First-principles data

- L10 TiAl, periodic 1/1 multilayer: PW91 density of states within about 0.4 eV of the Fermi energy 0.894 states/eV per atom, direction-averaged ω_p 4.820 eV, ab-plane unscreened plasma frequency 4.992 eV, c-axis Drude plasma frequency 4.457 eV, (ρλ)_avg over directions 8.879 10⁻¹⁶ Ω m², (ρλ)_ab 8.273 10⁻¹⁶ Ω m²
- Pr2TaSbTe2 (P-4m2), 1 + 1 superlattice: PET-OMat-S (machine-learned potential) (remark: doubtful: it relaxed to a cell whose proportions differ from the given one's by over 8%) bulk modulus 58 GPa
- HfTiSi2 (Pmc21), 1 + 1 superlattice: r2SCAN meta-GGA calculated band-gap energy 0.00 eV
- WSe2, two-dimensional (2D) nanosheet: DFT-LDA E_vac − E_CBM 3.69 eV
- SnPtSe2S2 (No. 8), periodic 3/3 multilayer: rev-vdW-DF2 formation energy -0.42 eV/atom
- GeSSe, two-dimensional (2D) nanosheet, 180°-twisted bilayer, Se-on-Se stacking: PBE+D3(BJ) (remark: doubtful) ionization energy 6.00 eV
- WS2, two-dimensional (2D) nanosheet: DFT-LDA formation energy -1.01 eV/atom
- SnS2, two-dimensional (2D) nanosheet, 180°-twisted bilayer with S directly above non-interfacial S: r²SCAN+D3(BJ) bilayer binding energy 0.266 J/m²
- BP, sheet, two layers, turned 180°, B over B: r²SCAN+rVV10 lattice constant a 3.199 Å, average nearest-neighbor distance 1.847 Å, thickness between the outermost atoms 3.689 Å, interlayer separation d (center to center) 3.689 Å
- Ta2W2GeSi7 (Pm), 2 + 2 superlattice: DFT (PBE) (remark: doubtful: it includes the strain energy of another functional's geometry) formation energy -0.32 eV/atom
- Y2Au2SnGe (No. 156), periodic 1/1 multilayer: DFT (PBE) (remark: doubtful) density of states within about 0.4 eV of the Fermi energy 0.192 states/eV per atom
- BaSrMoWO6 (No. 99), periodic 1/1 multilayer: DFT (PBEsol) formation energy -2.51 eV/atom
- SnSSe, sheet, two layers, turned 180°, Se over Se: PBE0@PBE (remark: doubtful) ionization energy 7.26 eV
- HfCrCN (No. 156): MACE-MPA-0 (machine-learned potential) (remark: not the ground state) elastic stiffness c44 57.58 GPa, frequency of the highest optical mode at Γ in the computed cell 463.1 1/cm
- Cs2SnGeBr6 (No. 123), periodic 2/2 multilayer: DFT (PBEsol) (remark: doubtful: differences from other cells or methods may come from unequal k-meshes, smearings or other settings) calculated band-gap energy 0.00 eV; vs measured: Cs2SnGeBr6 (alloy, Pm-3m): band gap 1.9 eV (diffuse reflectance)
- NaLiBi2Te4 (Pmma), 2 + 2 superlattice: r2SCAN meta-GGA (remark: doubtful: differences from other cells or methods may come from unequal k-meshes, smearings or other settings) average volume per atom 31.5 A^3/atom
- BiSbSe2Te, two-dimensional (2D) nanosheet, 180°-twisted bilayer, Se-on-Se stacking: r²SCAN+D3(BJ) ionization energy 5.70 eV
- Sc2CdHgIn2C4 (No. 115), periodic 1/1 multilayer: DFT (PBE) ρ_calc 6.445 g/cc, average nearest-neighbor distance 2.412 Å, lattice constant a 3.941 Å, lattice constant c 11.29 Å, mean bond length at the Cd site for 10-fold coordination 2.664 Å, mean bond length at the Hg site for 10-fold coordination 2.680 Å
- Mg3In3SiGe (No. 6), periodic 1/1 multilayer: RPBE formation energy 0.04 eV/atom
- CoI2, two-dimensional (2D) nanosheet, 180°-twisted bilayer, I-on-I stacking: HSE06 hybrid DFT (remark: doubtful: this k-mesh is coarse for a metal) work function 5.41 eV
- TiSnSe4 (No. 82), periodic 1/1 multilayer: SevenNet-l3i5 (machine-learned potential) bulk modulus 11 GPa
- Ag2Li4BiSb (No. 129), periodic 2/2 multilayer: DFT (PBE) (remark: doubtful: the cells may differ in a second way, such as a distortion that only some of them made, so their differences needn't come from the stated change) density of states within about 0.4 eV of the Fermi energy 0.193 states/eV per atom
- Zn2AsBr, two-dimensional (2D) nanosheet, 2L, θ = 180°, Br atop As: PBE+D3(BJ) lattice constant a 4.117 Å, average nearest-neighbor distance 2.447 Å, thickness between the outermost atoms 10.88 Å, interlayer separation d (center to center) 7.260 Å
- Rb2NaAuO (P4/mmm): DFT (PBEsol) Hill-averaged shear modulus G_H 12.68 GPa, Hill-averaged Young's modulus 31.82 GPa, elastic stiffness c11 43.99 GPa, elastic stiffness c12 6.31 GPa, elastic stiffness c13 10.43 GPa, elastic stiffness c33 54.12 GPa